Crystal & Space group & System & Theory & Remark & Result & measured \\
\hline
LuAlCO & P63mc & - & hybrid DFT (HSE06) & - & theoretical bandgap 2.3 eV & - \\
Rb₂HgTe & Fm3̄m & - & DFT (LDA) & - & theoretical bandgap 1.8 eV & - \\
β-cristobalite silicon dioxide & I4̄2d & uniaxially strained by +3% along [100] & hybrid DFT (HSE06) & - & mean atomic volume 16 Å^3/atom & unstrained SiO2 (P3121): volume 12.58 Å³/atom (diffraction) \\
Zr2WSi6 & C222 & - & DFT (PBEsol) & - & lowest optical-branch frequency at the BZ center (negative for an imaginary mode) 107.3 1/cm & - \\
In3B4P6As & R3m & - & DFT (r2SCAN) & - & mean atomic volume 17 Å^3/atom & - \\
CdSc₃Ag₂ & P4/mmm & - & TPSS & - & N(E) within ~0.2 eV of E_F 0.887 states/eV per atom & - \\
Sr₂CuO₃ (distrontium cuprate) & Immm & (010) in-plane biaxial strain of +2%, no out-of-plane cell relaxation & DFT (LDA) & - & N(E) within ~0.2 eV of E_F 0.120 states/eV per atom; energy difference ΔE with respect to the unstrained lattice 9.159 meV/atom; average in-plane normal stress (+ tensile, − compressive) 4.972 GPa & - \\
K₅AgO₂S & P4/mmm & - & DFT (PBEsol) & - & mean atomic volume 27 Å^3/atom & - \\
MgHgZn₂Se₄ & P4̄m2 & (001) in-plane biaxial strain of -4.5%, no out-of-plane cell relaxation & TASK & - & theoretical min. direct gap 2.209 eV & - \\
Al₂SnSe & I4̄2d & (110)-plane biaxial strain: +3% & DFT (PBEsol) & doubtful & static dielectric constant κ 18 & - \\
Si₂GeC & Cm & - & DFT (PBEsol) & - & N(E) within ~0.2 eV of E_F 0.314 states/eV per atom; average Fermi velocity 8.034 10⁵ m/s; direction-averaged Drude plasma frequency 7.096 eV & - \\
AgGa₂Ge & P4/mmm & using the MgGa₂Ge cell parameters & hybrid DFT (HSE06) & - & N(E) within ~0.2 eV of E_F 0.327 states/eV per atom & - \\
MgGa2Se4 & P-42m & - & DFT (PBEsol) & - & B_0 41 GPa & - \\
CsNa₂Au₃ & P4/mmm & - & DFT (r2SCAN) & - & N(E) within ~0.2 eV of E_F 0.190 states/eV per atom & - \\
Pd3Cu & Pmm2 & - & EAM (force field) & - & B_0 176 GPa & - \\
La₂MgZnN & P4/mmm & - & PET-OMat-S (machine-learned potential) & - & elastic tensor component C44 44.21 GPa; largest normal-mode wavenumber at the simulation cell's Brillouin-zone center 499.9 1/cm; polycrystalline Poisson's ratio ν (Hill average) 0.249; speed of sound (longitudinal, polycrystalline) 4.498 km s⁻¹; speed of sound (shear waves, polycrystal) 2.602 km s⁻¹; Debye temperature from elastic constants 303.2 K & - \\
BiNbO₄ (bismuth niobate) & Cmc2₁ & - & DFT (PBEsol) & doubtful & electron effective mass m* 0.78 m_0 & - \\
CaAl2La & Fm-3m & - & BLYP & - & lowest optical-branch frequency at the BZ center (negative for an imaginary mode) 132.6 1/cm & - \\
WMoRh2 & P4/mmm & - & DFT (r2SCAN) & without LO-TO splitting & highest Γ-point phonon frequency 220 1/cm & - \\
Mo₂NbIr & P4₂/mmc & - & optB88-vdW & - & N(E) within ~0.2 eV of E_F 1.247 states/eV per atom & - \\
Mg₅S₃Se₂ & Cm & (001)-plane biaxial strain: +2.4% & DFT (LDA) & - & mean atomic volume 24 Å^3/atom & - \\
BeCdZn₃Se₅ & Imm2 & - & DFT (PBEsol) & doubtful & static dielectric constant κ 10 & - \\
MgHfRuPt & F4̄3m & - & DFT (PBEsol) & doubtful & direction-averaged Drude plasma frequency 2.446 eV & - \\
Nb₆RuAlC₄ & P6̄m2 & - & PET-MAD-S 1.6 (machine-learned potential) & - & mean atomic volume 13 Å^3/atom & - \\
Mg₅Cu₃ & Cmmm & using the Mg₅Au₃ cell parameters & HISS & - & N(E) within ~0.2 eV of E_F 0.283 states/eV per atom & - \\
MgAg2SnSe4 & P-42m & - & hybrid DFT (HSE06) & - & mean atomic volume 28 Å^3/atom & - \\
double perovskite NaLa₂TaO₆ & - & +3% axial strain along [100] at fixed cross-section & DFT (PBEsol) & - & static dielectric constant κ 35 & - \\
Y₃HfCu₂ & P4/mmm & - & optPBE-vdW & - & mean atomic volume 23 Å^3/atom & - \\
CaCoCu2 & R3m & - & HISS & - & net magnetic moment μ 0.5 μ_B/atom & - \\
Au₂In₂Se₃S & Pm & - & HSE06+D3 & - & crystal density 6.771 g/cm3; average nearest-neighbor distance 2.412 Å; a-axis lattice constant 4.763 Å; unit-cell parameter b 6.805 Å; c lattice constant 6.754 Å; lattice angle β of the conventional cell 91.27 deg & - \\
Ge9C & R3m & -0.8% uniaxial strain along [0001] & DFT (r2SCAN) & - & avg. transverse strain ε_T 0.126 % & - \\
Li2In2STe3 & C2 & - & hybrid DFT (HSE06) & - & theoretical bandgap 2.2 eV & - \\